compound & space group & system & method & remark & volume per atom [A^3/atom] & lab value \\
\hline
TiTaNbRu$_{3}$ & Pmm2, #25 & at 8 gigapascals & SevenNet-l3i5 (machine-learned potential) & - & 15 & - \\
aluminum phosphide & R-3m, #166 & - & GFN1-xTB (tight binding) & - & 23 & - \\
NaCdSb & Pnma, #62 & (100) in-plane biaxial strain of +2.4% & SevenNet-0 (machine-learned potential) & - & 28 & - \\
HfOsSi & P-62m, #189 & -1.2% uniaxial deformation along [11-20] & PET-OMAD-S (machine-learned potential) & - & 15 & - \\
ordered Sc$_{0.5}$Ga$_{0.5}$N & R-3m, #166 & +3% uniaxial deformation along [11-20] & SevenNet-l3i5 (machine-learned potential) & - & 11 & - \\
MgSnN2 & R3m & - & GGA-PBE & - & 14 & - \\
HgSb3 & I4/mmm & - & vdW-DF-cx & - & 26 & - \\
Ni$_{3}$Cu$_{3}$Sn$_{2}$ & Pm, #6 & -3% uniaxial deformation along [100] & r²SCAN & - & 13 & - \\
CuVOTe & P4/nmm & +1% biaxial strain in the (001) plane & GGA-PBEsol & - & 15 & - \\
GeSi$_{2}$O$_{6}$ & C222, #21 & - & GGA-PBE & - & 15 & - \\
ZrWMo$_{2}$S$_{8}$ & Pmm2, #25 & +1% uniaxial deformation along [100] & GFN1-xTB (tight binding) & doubtful: it relaxed to a cell whose proportions differ from the given one's by over 8% & 18 & - \\
TaNb$_{3}$C$_{3}$ & R3m, #160 & (0001) in-plane biaxial strain of +1.5% & MACE-MPA-0 (machine-learned potential) & - & 13 & - \\
Cs$_{2}$KVF$_{6}$ & R-3m, #166 & - & PBE+U & - & 20 & Cs2KVF6 (Fm-3m): volume = 18.51 Å³/atom (diffraction) \\
zinc-blende indium phosphide & F-43m, #216 & (001) in-plane biaxial strain of +1% & MACE-MPA-0 (machine-learned potential) & - & 27 & unstrained InP (F-43m): volume = 25.41 Å³/atom (diffraction) \\
RbLiBi2O6 & R32 & - & SevenNet-0+D3(BJ) (machine-learned potential) & - & 14 & - \\
LaAlO3 & I4/mcm & - & vdW-DF-cx & - & 11 & LaAlO3 (Pm-3m): volume = 11.11 Å³/atom (diffraction) \\
layered Li$_{2}$MnO$_{3}$ & - & - & DFT-LDA & - & 8 & volume = 8.24 Å³/atom (diffraction) \\
PdNiSi$_{2}$ & Pmm2, #25 & - & GGA-PBEsol & - & 13 & - \\
FeNbS$_{4}$ & Cmmm, #65 & - & MACE-MPA-0 (machine-learned potential) & - & 18 & - \\
LiBi & P4/mmm, #123 & - & r²SCAN & - & 24 & - \\
ordered Zn$_{0.5}$Cd$_{0.5}$Se$_{0.5}$Te$_{0.5}$ & Pmm2, #25 & +2% uniaxial deformation along [010] & Stillinger-Weber (force field) & - & 28 & - \\
dititanium carbide & Fd-3m, #227 & (001) in-plane biaxial strain of -3% & GFN1-xTB (tight binding) & - & 12 & - \\
cubic PbHfO3 & Pm-3m & - & PET-OMat-S (machine-learned potential) & - & 14 & PbHfO3 (Pbam): volume = 14.12 Å³/atom (diffraction) \\
Pb$_{3}$Si$_{5}$ & Pmm2, #25 & - & r²SCAN & - & 27 & - \\